{"compound": "alpha-boron", "space_group": "R3̄m, rhombohedral", "system": "+1.6% axial strain in the [112̄0] direction", "method": "HSE06 hybrid DFT", "volume per atom [Å³ per atom]": 7.2, "experimental value": "unstrained B (R-3m): volume = 7.32 Å³/atom (diffraction)"}
{"compound": "P (phosphorus)", "space_group": "Pa3̄, cubic", "system": "6 GPa", "method": "rev-vdW-DF2", "volume per atom [Å³ per atom]": 13.9, "experimental value": "P (Cmce) at ambient pressure: volume = 19.03 Å³/atom (293 K, diffraction)"}
{"compound": "Fe₃MnGd₄Si₄", "space_group": "I4̄2m, tetragonal", "method": "DFT (PBEsol)", "volume per atom [Å³ per atom]": 17.5}
{"compound": "GaAgAu₄", "space_group": "Cmmm, orthorhombic", "method": "PET-MAD-S 1.6 (machine-learned potential)", "volume per atom [Å³ per atom]": 17.4}
{"compound": "Ti₃C₂Si MAX phase", "system": "(101̄0)-plane biaxial strain: +1%", "method": "HSE06 hybrid DFT", "volume per atom [Å³ per atom]": 12.0, "experimental value": "unstrained Ti3C2Si (P63/mmc): volume = 11.96 Å³/atom (diffraction)"}
{"compound": "Kr (krypton)", "space_group": "Fm3̄m, cubic", "system": "1.5 GPa", "method": "PBEsol+D3", "volume per atom [Å³ per atom]": 35.7}
{"compound": "UNaO₄", "space_group": "R3̄m, rhombohedral", "method": "OFR2", "volume per atom [Å³ per atom]": 13.1, "experimental value": "volume = 13.28 Å³/atom (diffraction)"}
{"compound": "TlK₂PO₄", "space_group": "Imm2, orthorhombic", "system": "(001)-plane biaxial strain: +0.75%", "method": "HSE06 hybrid DFT", "volume per atom [Å³ per atom]": 17.9}
{"compound": "In₄Se₅S₃", "space_group": "Cm, monoclinic", "system": "Cm-ordered, unlike-pair fraction 40%", "method": "r²SCAN+D3(BJ)", "volume per atom [Å³ per atom]": 25.0}
{"compound": "AlGa₆Mg", "space_group": "P4/mmm, tetragonal", "system": "2.5 GPa", "method": "DFT (PBEsol)", "volume per atom [Å³ per atom]": 16.8}
{"compound": "SnCuCo", "space_group": "I4mm, tetragonal", "system": "8 GPa", "method": "r2SCAN meta-GGA", "volume per atom [Å³ per atom]": 13.6}
{"compound": "Ni₃RuCu₃Mo", "space_group": "Amm2, orthorhombic", "method": "DFT (PBEsol)", "volume per atom [Å³ per atom]": 11.9}
{"compound": "ZnAuBa", "space_group": "Cmcm, orthorhombic", "method": "r2SCAN meta-GGA", "volume per atom [Å³ per atom]": 27.9}
{"compound": "ZrPb₂O₆", "space_group": "P3̄m1, trigonal", "method": "MACE-MPA-0 (machine-learned potential)", "volume per atom [Å³ per atom]": 12.6}
{"compound": "Hg₃Pb₃S₂Te₄", "space_group": "P3m1, trigonal", "method": "PET-MAD-S 1.6 (machine-learned potential)", "volume per atom [Å³ per atom]": 37.2}
{"compound": "Cd₂AgMgTe₄", "space_group": "Ama2, orthorhombic", "method": "r2SCAN meta-GGA", "volume per atom [Å³ per atom]": 33.9}